DFT results

Crystal	Space group	Case	Method	Remark	Magnetic moment per atom [μB/atom]	measured
trigonal VTiI6	P-31m	-	r²SCAN+rVV10	-	0.37	-
D03 GaFe3	Fm-3m	-	r²SCAN	-	1.81	-
CeIr2Ga2	I4/mmm	-	LDA	-	0.08	-
tetragonal SnMnAg2S4	I-42m	-	LDA	-	0.56	-
orthorhombic Ni2PtFe	Pmm2	-0.75% axial strain in the [100] direction	LAK	-	1.33	-
tetragonal SnRuSr2O6	I4/m	+0.75% axial strain in the [110] direction	PBE	not the ground state	0.20	-
Co2HfPt2	I4/mmm	-	PBE	-	0.64	-
hexagonal VSe	P63/mmc	-	PBE	not the ground state; doubtful	1.11	-
hexagonal Pt6TiSi6	P6/mmm	external pressure of 10 GPa	PBEsol	-	0.03	-
Fe2CO	R-3m	spins alternating (11-20) planes	LDA	-	0.00	-
orthorhombic FeSe	Cmme	(001) plane strained biaxially by +1%	rev-vdW-DF2	-	0.00	-
L12 Pt3Fe	-	-	r²SCAN	not the ground state; doubtful	1.20	Fe0.25Pt0.75 (alloy, Fm-3m): saturation moment per atom 0.94 μB (4.2 K, magnetization)
rhombohedral Ni2Sr3O6	R-3c	-	r²SCAN	-	0.18	-
orthorhombic CoFeB2	Pmn21	(001) plane strained biaxially by +2%	PBEsol	-	0.28	-
MgCr4S8	R3m	-	PBE	-	0.77	-
Na3YV2O8	P-3m1	-	r²SCAN	-	0.00	-
MoVSe4	P-6m2	-2.25% biaxial strain in the (0001) plane	rev-vdW-DF2	-	0.12	-
orthorhombic VNa2O3	Cmc21	-	r²SCAN0	-	0.17	-
Ru2Co3Au3	P4mm	+2% uniaxial strain along [100], other dimensions held	PBEsol	-	0.95	-
CoFe3	P4/mmm	-0.75% biaxial strain in the (001) plane	PBE	-	2.26	unstrained Fe0.75Co0.25 (alloy, Im-3m): saturation moment per atom 2.45 μB (magnetization)
AuMnAs	P4/nmm	-	PBE	not the ground state	0.00	-
hexagonal ZnMnTe2	P-6m2	-	PBEsol	-	1.22	-
tetragonal Pt2Mn5Re	P4/mmm	(001) plane strained biaxially by -3%	PBE	-	0.34	-
trigonal TiLaO3	P3m1	in the unit cell of LaLuO3	PBEsol	-	0.20	unstrained TiLaO3 (phase not stated): saturation moment per atom 0.0014 μB (polycrystal, 4.2 K, weak ferromagnet, approximate value)